| crystal | space group | case | method | remark | result | measured |
|---|---|---|---|---|---|---|
| AlAg | Amm2 | - | DFT (LDA) | - | electronic density of states near the Fermi level (within about 0.2 eV) 0.246 states/eV per atom | - |
| WCu3As2 | P-4m2 | - | MS-B86bl | - | volume per atom 14.5 Å^3/atom | - |
| Mg5GaSn | P4/mmm | - | AM05 | - | enthalpy of formation -0.11 eV per atom | - |
| Al5CuPt2 | Pm | at the lattice parameters of Ni2CuAl5 | DFT (r2SCAN) | - | electron-phonon mass enhancement parameter λ 0.351; electron MFP at 300 K 10.87 nm | - |
| Mo4W3Ta | Pmmm | (100) in-plane biaxial strain of +1.5% | DFT (r2SCAN) | doubtful | energy difference ΔE with respect to the unstrained lattice 12.52 meV per atom | - |
| Al2NbHf3C2 | P3m1 | - | DFT-PBEsol | - | electronic density of states near the Fermi level (within about 0.2 eV) 0.333 states/eV per atom; GH 112.9 GPa; Young's modulus (Voigt–Reuss–Hill average) 272.2 GPa; C11 308.2 GPa; C12 75.21 GPa; C13 88.56 GPa | - |
| Mo8Si3Ge | P422 | - | DFT-PBEsol | - | longitudinal wave speed cL in a polycrystal 6.720 km s⁻¹; transverse wave speed cT in a polycrystalline solid 3.521 km s⁻¹; elastic Debye temperature θD 481.6 K | - |
| MoGeO2 | C2/m | (010) in-plane biaxial strain of -2% | DFT (LDA) | - | volume per atom 11.1 Å^3/atom | - |
| AuPd2V | P4/mmm | - | LDA+SOC | - | electronic density of states near the Fermi level (within about 0.2 eV) 0.839 states/eV per atom; mean Fermi speed 4.187 10⁵ m/s | - |
| CuMoTiHf | Imm2 | - | SOGGA | - | calculated electronic band gap 0.00 eV | - |
| BaAu2 | P6/mmm | - | optB88-vdW | - | enthalpy of formation -0.85 eV per atom | - |
| LuBrI2 | P2_1/m | (010) in-plane biaxial strain of +1.5% | r2SCAN0 | - | calculated minimum direct band gap 4.482 eV | - |
| Cu3AsS4 | P-43m | (111) in-plane biaxial strain of +2% | DFT (r2SCAN) | - | volume per atom 18.6 Å^3/atom | unstrained Cu3AsS4 (Pmn21): volume = 18.46 Å³/atom (diffraction) |
| zinc blende ZnSe | - | - | PET-MAD-S 1.6 (machine-learned potential) | - | volume per atom 22.7 Å^3/atom | volume = 22.55 Å³/atom (diffraction) |
| SnGe3Se4 | Pm | - | r2SCAN+rVV10 | without LO-TO splitting | ω_max(Γ) 228 1/cm | - |
| MoZrSe3Te | P3m1 | at 4 GPa | BEEF-vdW | - | volume per atom 22.6 Å^3/atom | - |